Computed values

C10H8BrNO2S [P-1, no. 2] / HSE06+D3 / calculated smallest direct gap: 4.777 eV
Hg2Mg5S4Se3 [R3m, no. 160] / BLYP / calculated smallest direct gap: 0.549 eV
In6S7 [P2_1/m, no. 11], +1.5% biaxial strain in the (001) plane, other dimensions held / PBEsol / calculated smallest direct gap: 0.193 eV; vs observed: unstrained In6S7 (P21/m): band gap 0.93 eV (optical band-edge spectroscopy)
Cl [Pbca, no. 61], at 2 GPa / r2SCAN+D3(BJ) / calculated smallest direct gap: 2.119 eV
Sr3ZrTi2O9 [P-3m1] / HSE06 / calculated smallest direct gap: 3.984 eV / hole mass (harmonic mean over directions): 1.137 m_e
Bi2O2S [Pnnm, no. 58], +1.5% biaxial strain in the (100) plane, other dimensions held / r2SCANh / calculated smallest direct gap: 2.123 eV
naphthalene (C10H8), at 1 GPa / HSE06+D3(BJ) / calculated smallest direct gap: 3.954 eV; vs observed: C10H8 (P21/c) at ambient pressure: band gap 5.5 eV (upper end of the quoted range of measured gaps)
O2Si [P2_1, no. 4], +1.5% shear strain between [100] and [010] / r2SCAN+D3(BJ) / calculated smallest direct gap: 6.388 eV; vs observed: unstrained O2Si (P42/mnm): optical gap 8.75 eV (single crystal, 290 K, optical absorption threshold)